{"compound": "orthorhombic silicon(IV) selenide", "method": "PET-OMat-S+D3(BJ) (machine-learned potential)", "volume [Å³ per atom]": 27.1, "lab value": "volume = 28.25 Å³/atom (diffraction)"}
{"compound": "NbW", "space_group": "P4/nmm", "method": "MACE-MPA-0 (machine-learned potential)", "volume [Å³ per atom]": 17.1}
{"compound": "CuGaPt2", "space_group": "I4/mmm", "method": "r²SCAN+SOC", "volume [Å³ per atom]": 13.9}
{"compound": "ordered Ga0.75Al0.25P0.75As0.25", "space_group": "Pmm2", "method": "PET-OMat-S+D3(BJ) (machine-learned potential)", "volume [Å³ per atom]": 20.8}
{"compound": "Ga2Ti2Y", "space_group": "I4/mmm", "method": "r2SCAN meta-GGA", "volume [Å³ per atom]": 19.6}
{"compound": "Al4HfMn2", "space_group": "I4/mmm", "method": "r2SCAN meta-GGA", "remark": "doubtful", "volume [Å³ per atom]": 15.3}
{"compound": "ordered Cs0.5Rb0.5Cd4P2Bi", "space_group": "C2/m", "method": "DFT (PBEsol)", "volume [Å³ per atom]": 27.8}
{"compound": "CGa3NP2Si", "space_group": "Pm", "method": "DFT (PBEsol)", "volume [Å³ per atom]": 14.9}
{"compound": "CsScCdCl6", "space_group": "P312", "method": "HSE06 hybrid DFT", "volume [Å³ per atom]": 34.1}
{"compound": "PPdSc", "space_group": "Pnma", "method": "DFT (PBEsol)", "volume [Å³ per atom]": 15.3}
{"compound": "CoNi4PdPt2Si4", "space_group": "I4mm", "method": "PET-OMat-S (machine-learned potential)", "volume [Å³ per atom]": 12.5}
{"compound": "AsRhTe", "space_group": "P2_13", "method": "AM05", "volume [Å³ per atom]": 19.7}
{"compound": "CoNi3Cu6", "space_group": "C2", "method": "DFT (PBEsol)", "volume [Å³ per atom]": 10.9}
{"compound": "AlGe3Ni2", "space_group": "C222_1", "method": "r2SCAN meta-GGA", "volume [Å³ per atom]": 14.3}
{"compound": "Al3FeGa3Zn2", "space_group": "P-62m", "method": "DFT (PBEsol)", "volume [Å³ per atom]": 14.9}
{"compound": "Ni3Se4Te2", "space_group": "C2/m", "method": "DFT (PBEsol)", "volume [Å³ per atom]": 18.6}